DFT results

Within HSE06, SrHfO3 (strontium hafnate) (Pm-3m, No. 221) (at 20 GPa) is found to have a calculated lowest direct band-gap energy E_dir of 5.893 eV. As measured, SrHfO3 (Pnma) has a band gap of 6.1 eV (film, spectroscopic ellipsometry).

Within HSE06@PBE, ZnMgO2 (P3m1, No. 156) (-2% biaxial strain in the (10-10) plane) is found to have a calculated lowest direct band-gap energy E_dir of 3.472 eV. Experiment gives ZnMgO2 (alloy, P63mc) a band gap of 4.5 eV (film).

α-magnesium hydride was studied in HSE06@PBE, where its calculated lowest direct band-gap energy E_dir equals 5.815 eV.

Ga3InP4 (R3m, No. 160) was studied in WC, where its calculated lowest direct band-gap energy E_dir equals 0.767 eV.

Within LDA, AlGaAs2 (P3m1, No. 156) is found to have a calculated lowest direct band-gap energy E_dir of 0.741 eV.

Within HSEsol, TiZrBa2O6 (P4/mmm, No. 123) is found to have a calculated lowest direct band-gap energy E_dir of 3.778 eV.

Zn3S2Se (P3m1) was studied in GLLB-SC, where its calculated lowest direct band-gap energy E_dir equals 2.560 eV.

α-bismuth monoiodide was studied in PBE+D3(BJ), where its calculated lowest direct band-gap energy E_dir equals 0.541 eV. As measured, BiI (C2/m) has a band gap of 0.17 eV (roughly, a direct gap, at 80 K, by angle-resolved photoemission, on a single crystal).

Within HSE06+D3(BJ), SnO (Pmn21) (+1% uniaxial strain along [001]) is found to have a calculated lowest direct band-gap energy E_dir of 2.599 eV. When unstrained SnO (P4/nmm) is measured, the smallest direct gap is 2.27 eV.

SnF2Br2 (Cmmm) (+2.4% biaxial strain in the (010) plane, other dimensions held) was studied in GLLB-SC, where its calculated lowest direct band-gap energy E_dir equals 3.305 eV.

α-NaOH (Cmcm) was studied in PBEsol+D3, where its calculated lowest direct band-gap energy E_dir equals 3.180 eV.

Within PBE+D3, Zn2NCl (R3m, No. 160) (+2% biaxial strain in the (0001) plane, other dimensions held) (remark: doubtful: the gap is so narrow that the bands may be crossed or inverted) is found to have a calculated lowest direct band-gap energy E_dir of 0.059 eV. In experiments on unstrained Zn2NCl (Pna21), the band gap is 3.21 eV.

galena (lead sulphide) was studied in PBE0, where its calculated lowest direct band-gap energy E_dir equals 1.446 eV. In experiments on PbS (Fm-3m), the smallest direct gap is 0.41 eV (rocksalt, 300 K, direct).

Within HSE06, GaInAs2 (P3m1, No. 156) is found to have a calculated lowest direct band-gap energy E_dir of 0.429 eV. As measured, Ga0.5In0.5As (alloy, F-43m) has a band gap of 0.72 eV (polycrystal, 300 K, direct, n = 5e16 to 2.5e18 cm-3, photoconductivity).

Al3GaN4 (P3m1) (at 4.5 GPa) was studied in GLLB-SC, where its calculated lowest direct band-gap energy E_dir equals 5.176 eV. As measured, Al3GaN4 (alloy, P63mc) has a band gap of 5.2 eV (film, doped, 295 K, photoluminescence).

NiRb2Te2 (Immm, No. 71) was studied in PBE0, where its calculated lowest direct band-gap energy E_dir equals 2.833 eV.